DFT results

orthorhombic Ag-Cu-Ni-Sn compound Ag3Cu2NiSn2 (Pmm2, no. 25) by DFT (PBEsol) -> energy of formation 0.01 eV per atom
rhombohedral titanium tantalum nitride TiTaN2 (R-3m, no. 166) by MACE-MPA-0 (machine-learned potential) -> energy of formation -1.40 eV per atom
monoclinic cadmium yttrium niobium oxide Cd2YNbO6 (Cc, no. 9) by r2SCAN meta-GGA -> energy of formation -2.45 eV per atom
monoclinic tantalum niobium nitride TaNb2N3 (C2/m, no. 12) by PET-OMat-S (machine-learned potential) -> energy of formation -1.09 eV per atom
Hg2PBr (R-3m) by PBEsol+D3(BJ) (remark: doubtful: it includes the strain energy of another functional's geometry) -> energy of formation -0.06 eV per atom
orthorhombic magnesium zinc chloride MgZn3Cl8 (Immm, no. 71) by DFT (PBEsol) -> energy of formation -1.30 eV per atom
orthorhombic SnGeSi2O8 (Immm, no. 71) by r2SCAN meta-GGA -> energy of formation -2.29 eV per atom
rhombohedral chromium tungsten nitride CrWN2 (R-3m, no. 166) by PET-OMat-S (machine-learned potential) (remark: not the ground state) -> energy of formation -0.20 eV per atom
Sr3Ni2O5 (Immm) by vdW-DF2 -> energy of formation -2.40 eV per atom
PtSi (Fm-3m) by DFT-LDA (remark: doubtful: it includes the strain energy of another functional's geometry) -> energy of formation -0.34 eV per atom [experiment: PtSi (Pnma): formation enthalpy = -120 kJ/mol (298.15 K)]
tetragonal hafnium vanadium nitride HfVN2 (P4/mmm, no. 123) by DFT (PBE) (remark: not the ground state) -> energy of formation -1.32 eV per atom
In2GaAlS6 (Cm) by DFT-LDA (remark: doubtful: it includes the strain energy of another functional's geometry) -> energy of formation -0.79 eV per atom